Calculated properties

rhombohedral AuRu₃Y₂ (R-3m), on the lattice of Y2Ru3Cu / BEEF-vdW / electronic DOS in a window of about ±0.2 eV centered on the Fermi energy: 1.120 states/eV per atom
cubic Cu₄NbMg (F-43m) / MS0 / electronic DOS in a window of about ±0.2 eV centered on the Fermi energy: 0.717 states/eV per atom
hexagonal TeSb₂, at 1 GPa / optB88-vdW / electronic DOS in a window of about ±0.2 eV centered on the Fermi energy: 0.068 states/eV per atom
tetragonal CuMn₄Hf₅ (P4/mmm), -1.2% uniaxial strain along [110] / r2SCAN / electronic DOS in a window of about ±0.2 eV centered on the Fermi energy: 0.866 states/eV per atom / spin polarization near the Fermi level: -46.39 % / maximum spin magnetic moment on a single atom: 1.413 Bohr magnetons
tetragonal Al₂Co₃Nb (P4/mmm) / LDA / electronic DOS in a window of about ±0.2 eV centered on the Fermi energy: 0.524 states/eV per atom
rhombohedral Co₃AgNbTa (R3m) / PBEsol (remark: doubtful: the average over energy may be far from the value at the Fermi level itself, and can even change the other way) / electronic DOS in a window of about ±0.2 eV centered on the Fermi energy: 1.220 states/eV per atom
orthorhombic ZnZr₂N (Cmcm) / HSE06 / electronic DOS in a window of about ±0.2 eV centered on the Fermi energy: 0.359 states/eV per atom
tetragonal Cu₂USi₂ (P4/nmm), +3% biaxial strain in the (100) plane / optB88-vdW / electronic DOS in a window of about ±0.2 eV centered on the Fermi energy: 1.339 states/eV per atom / spin polarization near the Fermi level: 76.59 % / maximum spin magnetic moment on a single atom: 2.092 Bohr magnetons [measured: unstrained Cu2USi2 (I4/mmm): ordered moment = 2 μB (for U, neutron powder diffraction)]
orthorhombic VZrHf₂N₄ (Pmmm) / PBEsol / electronic DOS in a window of about ±0.2 eV centered on the Fermi energy: 0.435 states/eV per atom / spin polarization near the Fermi level: 16.97 % / shear modulus (VRH average): 159.5 GPa / Young's modulus (Voigt–Reuss–Hill average): 399.4 GPa / maximum spin magnetic moment on a single atom: 1.007 Bohr magnetons / Poisson's ratio νH in the Hill approximation: 0.252
orthorhombic Ni₅IrWTa (Amm2) / PBEsol / electronic DOS in a window of about ±0.2 eV centered on the Fermi energy: 0.686 states/eV per atom / shear modulus (VRH average): 107.7 GPa / Young's modulus (Voigt–Reuss–Hill average): 285.8 GPa / Poisson's ratio νH in the Hill approximation: 0.327 / polycrystalline longitudinal sound velocity: 5.391 km s⁻¹ / vt (polycrystal): 2.733 km s⁻¹
orthorhombic Cu₂BaO₃ (Cmmm) / PBEsol / electronic DOS in a window of about ±0.2 eV centered on the Fermi energy: 0.300 states/eV per atom
tetragonal BaSrAs (I4/mmm) / optB88-vdW / electronic DOS in a window of about ±0.2 eV centered on the Fermi energy: 0.433 states/eV per atom
cubic SnLi₃ (Fm-3m) / OFR2 / electronic DOS in a window of about ±0.2 eV centered on the Fermi energy: 0.331 states/eV per atom / average Fermi velocity: 7.981 10⁵ m/s
orthorhombic In₂AuNi₂Cu (Cmmm), +3% uniaxial strain along [001] / LDA / electronic DOS in a window of about ±0.2 eV centered on the Fermi energy: 0.611 states/eV per atom
MnNbSe3 (P21/m), on the lattice of MnVSe3 / rVV10 / electronic DOS in a window of about ±0.2 eV centered on the Fermi energy: 0.497 states/eV per atom / maximum spin magnetic moment on a single atom: 3.025 Bohr magnetons
orthorhombic Pb₂Ir₂Mg (Pmmn) / r2SCAN+rVV10+SOC / electronic DOS in a window of about ±0.2 eV centered on the Fermi energy: 0.428 states/eV per atom
rhombohedral Ni₂BaSi (R3m) / vdW-DF2 / electronic DOS in a window of about ±0.2 eV centered on the Fermi energy: 0.867 states/eV per atom
cubic AlCo₂Ge (Fm-3m) / r2SCAN / electronic DOS in a window of about ±0.2 eV centered on the Fermi energy: 0.269 states/eV per atom / average Fermi velocity: 7.181 10⁵ m/s / spin polarization near the Fermi level: 44.57 % / shear modulus (VRH average): 97.01 GPa / Young's modulus (Voigt–Reuss–Hill average): 250.2 GPa / elastic stiffness coefficient c11: 297.2 GPa
tetragonal Cr₂VTa₅ (I4/mmm), +3% biaxial strain in the (110) plane / r2SCAN / electronic DOS in a window of about ±0.2 eV centered on the Fermi energy: 1.179 states/eV per atom / total energy per atom referenced to zero strain: 21.15 meV per atom / avg. in-plane stress (+ = tension): 7.877 GPa
tetragonal Mo₃W₅ (P4/mmm) / HSE06 (remark: doubtful) / electronic DOS in a window of about ±0.2 eV centered on the Fermi energy: 0.383 states/eV per atom
rhombohedral Pb₂Se₃ (R-3m), on the lattice of Sn2Se3 / r2SCAN / electronic DOS in a window of about ±0.2 eV centered on the Fermi energy: 0.477 states/eV per atom
MoSi2-type AlAu₂ / PBEsol / electronic DOS in a window of about ±0.2 eV centered on the Fermi energy: 0.238 states/eV per atom / average Fermi velocity: 11.52 10⁵ m/s / shear modulus (VRH average): 31.55 GPa / Young's modulus (Voigt–Reuss–Hill average): 88.61 GPa / Poisson's ratio νH in the Hill approximation: 0.405
orthorhombic Pt₂LaCaSi₄ (Amm2), on the lattice of CaLaNi2Si4 / N12 / electronic DOS in a window of about ±0.2 eV centered on the Fermi energy: 0.340 states/eV per atom
monoclinic NiPd₂RuSi₄ (Pm), -0.5% uniaxial strain along [010] / r2SCAN / electronic DOS in a window of about ±0.2 eV centered on the Fermi energy: 0.211 states/eV per atom / total energy per atom referenced to zero strain: 0.099 meV per atom / uniaxial tensile stress (negative in compression): -0.636 GPa
CoRhAl4 (Cmmm) / r2SCAN / electronic DOS in a window of about ±0.2 eV centered on the Fermi energy: 0.398 states/eV per atom
orthorhombic Hg₄SiGe₃ (Pmm2) / HSE06 / electronic DOS in a window of about ±0.2 eV centered on the Fermi energy: 0.425 states/eV per atom
Sr2Au6Sn (C2/m) / r2SCAN / electronic DOS in a window of about ±0.2 eV centered on the Fermi energy: 0.258 states/eV per atom
orthorhombic Ir₃FeHf₂ (Cmmm), +1.5% uniaxial strain along [001] / LDA / electronic DOS in a window of about ±0.2 eV centered on the Fermi energy: 0.824 states/eV per atom / spin polarization near the Fermi level: -32.26 % / maximum spin magnetic moment on a single atom: 1.605 Bohr magnetons
tetragonal InCoFe (I4mm) / LDA (VWN) / electronic DOS in a window of about ±0.2 eV centered on the Fermi energy: 0.841 states/eV per atom / average Fermi velocity: 3.178 10⁵ m/s / spin polarization near the Fermi level: -50.52 % / maximum spin magnetic moment on a single atom: 2.398 Bohr magnetons
ZnSe (Fm-3m), at 8 GPa / PBEsol / electronic DOS in a window of about ±0.2 eV centered on the Fermi energy: 0.320 states/eV per atom / average Fermi velocity: 5.286 10⁵ m/s
rhombohedral Y₂LaB₆ (R-3m) / r2SCAN / electronic DOS in a window of about ±0.2 eV centered on the Fermi energy: 0.421 states/eV per atom
trigonal AlInB₂P₄ (P3m1), -3% biaxial strain in the (0001) plane / PBEsol / electronic DOS in a window of about ±0.2 eV centered on the Fermi energy: 0.251 states/eV per atom / total energy per atom referenced to zero strain: 19.12 meV per atom / avg. in-plane stress (+ = tension): -5.931 GPa